Within DFT-r2SCAN, hexagonal GdLiSi in No. 189 is found to have a mean atomic volume of 20.7 Å^3/atom.
Within DFT-r2SCAN, tetragonal F9KTi2 in No. 123 is found to have a mean atomic volume of 19.4 Å^3/atom.
Within r2SCAN+rVV10, Cs2WO4 in C2/m is found to have a mean atomic volume of 22.4 Å^3/atom.
tetragonal Ba2O6SnZr in No. 123 was studied in DFT-r2SCAN, where its mean atomic volume equals 14.5 Å^3/atom.
Within HSE06+D3, BeSnF4 in P21/m is found to have a mean atomic volume of 14.3 Å^3/atom.
Within DFT-r2SCAN, LaPt3Si in P4mm is found to have a mean atomic volume of 18.7 Å^3/atom.
As measured, KBF4 (Pnma) has a volume of 13.90 Å³/atom (diffraction). Within DFT-PBE, KBF4 in Cc is found to have a mean atomic volume of 16.6 Å^3/atom.
trigonal AcBa2Li2N3 in No. 156 was studied in rev-vdW-DF2, where its mean atomic volume equals 21.1 Å^3/atom.